First-principles data

Compound & Space group & System & Method & Remark & Volume [Å³/atom] & observed \\
\hline
Ge$_{2}$W & I4/mmm & - & GGA-PBEsol & - & 14.9 & - \\
Rb$_{2}$MgGeO$_{4}$ & I$\bar{4}$ & - & r²SCAN & - & 16.7 & - \\
HfInSe & P4/nmm & - & optB86b-vdW & - & 21.2 & - \\
ZrNbSe4 & P2/m & - & HSE06+D3(BJ) & - & 21.5 & - \\
Cd$_{3}$Sc$_{3}$Bi$_{3}$SeS$_{2}$ & Cm & - & GGA-PBEsol & - & 30.7 & - \\
MgCdSSe & R3m & -1.5% isotropic strain within the (0001) plane & PBEsol+D3 & - & 24.2 & - \\
LaLuCu$_{2}$O$_{2}$Te$_{2}$ & P4mm & - & r²SCAN & - & 19.2 & - \\
gallium(III) telluride (Ga$_{2}$Te$_{3}$) & I4$_{1}$md & - & r²SCAN & - & 35.7 & - \\
NaCl-type gallium antimonide & - & - & HSE & - & 23.6 & - \\
CdHg2ZnTe2S2 & Amm2 & - & MACE-MPA-0 (machine-learned potential) & - & 29.9 & - \\
TaNb$_{4}$N$_{5}$ & P$\bar{6}$m2 & - & DFT-LDA & - & 10.5 & - \\
SrNiLiGa & R3m & - & r²SCAN & - & 20.8 & - \\
Na$_{2}$InGaS$_{4}$ & I$\bar{4}$ & - & WC & - & 24.6 & - \\
YGeS & P4/nmm & - & HSE & - & 20.8 & - \\
MgY$_{2}$GeO$_{6}$ & R$\bar{3}$ & - & SevenNet-l3i5 (machine-learned potential) & - & 11.4 & - \\
CaNiCu$_{2}$ & R3m & - & r2SCAN+rVV10 & - & 17.2 & - \\
ZnTe & P6422 & +1.2% biaxial strain in the (11-20) plane & bond-order (force field) & doubtful: it relaxed to a cell whose proportions differ from the given one's by over 8% & 24.9 & unstrained ZnTe (F-43m): volume = 28.22 Å³/atom (diffraction) \\
Co2NiIn3 & P4/mmm & - & HISS & doubtful & 16.4 & - \\
Sc$_{3}$Rh$_{3}$Fe$_{2}$CoCd$_{3}$ & Imm2 & - & GGA-PBEsol & - & 15.5 & - \\
SnSi$_{6}$C & P3m1 & external pressure of 5 GPa & PET-MAD-S 1.6 (machine-learned potential) & - & 18.2 & - \\
Ti2Nb2Ru & R-3m & - & r2SCAN+rVV10 & - & 16.3 & - \\
Zr$_{3}$CoNi$_{2}$Al$_{3}$ & P$\bar{6}$2m & - & PET-OMat-S (machine-learned potential) & - & 15.9 & - \\
In2GaAl2Sb5 & Imm2 & - & r²SCAN & - & 31.5 & - \\
HgZn$_{7}$Te$_{8}$ & P3m1 & - & PET-MAD-S 1.6 (machine-learned potential) & - & 29.3 & - \\